DFT results

| crystal | space group | functional | remark | result | experimental value |
|---|---|---|---|---|---|
| lithium fluoride (LiF) | P6₃/mmc | the RPA on formation and cohesion (on r²SCAN's orbitals) | - | formation energy by the RPA -3.12 eV per atom; cohesive energy by the RPA 4.20 eV per atom | LiF (Fm-3m): formation enthalpy = -616.9 kJ/mol (298 K, NIST-JANAF thermochemical tables), cohesive energy = 850 kJ/mol |
| SrCuN | P4₂/mmc | the RPA on formation and cohesion (on r²SCAN's orbitals) | - | formation energy by the RPA -0.48 eV per atom; cohesive energy by the RPA 3.67 eV per atom | - |
| boron arsenate (BAsO₄) | Cc | the RPA on formation and cohesion (on r²SCAN's orbitals) | - | formation energy by the RPA -1.90 eV per atom; cohesive energy by the RPA 4.94 eV per atom | - |
| LiHgO | I4/mmm | the RPA on formation and cohesion (on r²SCAN's orbitals) | - | formation energy by the RPA -1.19 eV per atom; cohesive energy by the RPA 2.62 eV per atom | - |
| ilmenite NaSbO3 | R-3 | the RPA on formation and cohesion (on r²SCAN's orbitals) | - | formation energy by the RPA -1.82 eV per atom; cohesive energy by the RPA 4.04 eV per atom | - |
| AlTe | R3m | the RPA on formation and cohesion (on r²SCAN's orbitals) | - | formation energy by the RPA -0.56 eV per atom; cohesive energy by the RPA 3.28 eV per atom | - |
| TiW₄Si₃ | I4/mcm | the RPA on formation and cohesion (on r²SCAN's orbitals) | from hcp Ti | formation energy by the RPA -0.26 eV per atom | - |
| Ca₂(BO₃)F | Pnma | the RPA on formation and cohesion (on r²SCAN's orbitals) | - | formation energy by the RPA -3.40 eV per atom; cohesive energy by the RPA 5.79 eV per atom | - |
| SrIrAs | I4₁md | the RPA on formation and cohesion (on r²SCAN's orbitals) | from grey As | formation energy by the RPA -0.74 eV per atom | - |
| Ti₂Sn | P6₃/mmc | the RPA on formation and cohesion (on r²SCAN's orbitals) | from hcp Ti and white Sn | formation energy by the RPA -0.41 eV per atom | - |
| LiB3C3N2 | Pnma | the RPA on formation and cohesion (on r²SCAN's orbitals) | - | formation energy by the RPA -0.66 eV per atom; cohesive energy by the RPA 6.11 eV per atom | - |
| Y₄Sc₅Zr₂Rh₉B₁₆ | P6̄m2 | the RPA on formation and cohesion (on r²SCAN's orbitals) | from hcp Zr | formation energy by the RPA -0.84 eV per atom | - |
| CsCN | R3m | the RPA on formation and cohesion (on r²SCAN's orbitals) | - | formation energy by the RPA -0.46 eV per atom | CsCN (Pm-3m): formation enthalpy = -27 kcal/mol (298 K) |
| B2 PdIn | - | the RPA on formation and cohesion (on r²SCAN's orbitals) | from fcc In | formation energy by the RPA -0.59 eV per atom | formation enthalpy = -122.8 kJ/mol (powder, 320 K, liquid-tin solution calorimetry) |
| LaY2H6 | I4/mmm | the RPA on formation and cohesion (on r²SCAN's orbitals) | - | formation energy by the RPA -0.73 eV per atom | - |
| Cs₂MgTe₂ | P4̄m2 | the RPA on formation and cohesion (on r²SCAN's orbitals) | - | formation energy by the RPA -1.17 eV per atom | - |
| B₂N₂Se | P1 | the RPA on formation and cohesion (on r²SCAN's orbitals) | - | formation energy by the RPA -1.01 eV per atom; cohesive energy by the RPA 5.63 eV per atom | - |
| tetragonal CsN3 | I4/mcm | the RPA on formation and cohesion (on r²SCAN's orbitals) | - | formation energy by the RPA -0.03 eV per atom | formation enthalpy = -2.4 kcal/mol (298 K) |
| Cu3VO4 | I-42m | the RPA on formation and cohesion (on r²SCAN's orbitals) | - | formation energy by the RPA -1.27 eV per atom | - |
| Zr₃Si | I4̄ | the RPA on formation and cohesion (on r²SCAN's orbitals) | from hcp Zr | formation energy by the RPA -0.56 eV per atom | Zr3Si (P42/n): formation enthalpy = -52 kcal/mol (single crystal, 298.15 K) |
| trogtalite (cobalt diselenide) | - | the RPA on formation and cohesion (on r²SCAN's orbitals) | from ferromagnetic hcp Co | formation energy by the RPA -0.31 eV per atom | formation enthalpy = -92.5 kJ/mol, or -0.32 eV/atom (298.15 K, from cell measurements at 343 to 431 K, electrochemical cell) |
| LaCCl | C2/m | the RPA on formation and cohesion (on r²SCAN's orbitals) | - | formation energy by the RPA -1.40 eV per atom | - |
| IrGe | Pnma | the RPA on formation and cohesion (on r²SCAN's orbitals) | - | formation energy by the RPA -0.32 eV per atom; cohesive energy by the RPA 5.87 eV per atom | formation enthalpy = -66.2 kJ/mol (by direct synthesis calorimetry) |
| Cu₃HgS₈ | R3̄ | the RPA on formation and cohesion (on r²SCAN's orbitals) | - | formation energy by the RPA -0.12 eV per atom; cohesive energy by the RPA 2.79 eV per atom | - |
| CaSc2O4 | Fd-3m | the RPA on formation and cohesion (on r²SCAN's orbitals) | - | formation energy by the RPA -3.68 eV per atom; cohesive energy by the RPA 6.43 eV per atom | - |
| YNiZn₄ | P6̄m2 | the RPA on formation and cohesion (on r²SCAN's orbitals) | - | formation energy by the RPA -0.35 eV per atom; cohesive energy by the RPA 2.51 eV per atom | - |
| half-Heusler TiIrSb | - | the RPA on formation and cohesion (on r²SCAN's orbitals) | from hcp Ti | formation energy by the RPA -0.85 eV per atom | - |
| Sc₃S₄ | Cmmm | the RPA on formation and cohesion (on r²SCAN's orbitals) | - | formation energy by the RPA -2.16 eV per atom; cohesive energy by the RPA 5.41 eV per atom | - |
| Ruddlesden-Popper Sr2TiO4 | I4/mmm | the RPA on formation and cohesion (on r²SCAN's orbitals) | from hcp Ti | formation energy by the RPA -3.32 eV per atom | formation enthalpy = -2288 kJ/mol (298 K, Kubaschewski's thermochemical tables) |
| La₂PtSe | Cmcm | the RPA on formation and cohesion (on r²SCAN's orbitals) | - | formation energy by the RPA -1.57 eV per atom | - |
| rock-salt YAs | Fm-3m | the RPA on formation and cohesion (on r²SCAN's orbitals) | - | formation energy by the RPA -1.73 eV per atom; cohesive energy by the RPA 5.27 eV per atom | formation enthalpy = -324 kJ/mol (298 K, thermochemical tables), cohesive energy = 1043 kJ/mol (heats of formation) |
| aluminum phosphate (AlPO₄) | I4̄ | the RPA on formation and cohesion (on r²SCAN's orbitals) | - | formation energy by the RPA -2.86 eV per atom; cohesive energy by the RPA 5.59 eV per atom | AlPO4 (phase not stated): formation enthalpy = -1733.8 kJ/mol (single crystal, 298 K) |